First-principles data

Calculations on Br2Cl2Zr (P2/c) with HSE06+D3 (remark: doubtful: two programs disagree under rev-vdW-DF2) yield a lattice constant b of 8.162 Å.
Calculations on CaCu2O3 (Pmmn) with r²SCAN (remark: doubtful) yield a lattice constant b of 10.21 Å. Experimentally, it has a = 9.946, b = 4.079, c = 3.46 Å (on the paper's own axes).
Calculations on ZrTiCl4Br4 (P-1) (2 + 2 superlattice) with HSE06+D3 (remark: doubtful: two programs disagree under rev-vdW-DF2) yield a lattice constant b of 8.064 Å.
Calculations on silver tetrafluoroaurate (Pmmm) (1:1 superlattice) with r²SCAN+D3(BJ) (remark: doubtful) yield a lattice constant b of 4.612 Å and a lattice constant c of 5.573 Å.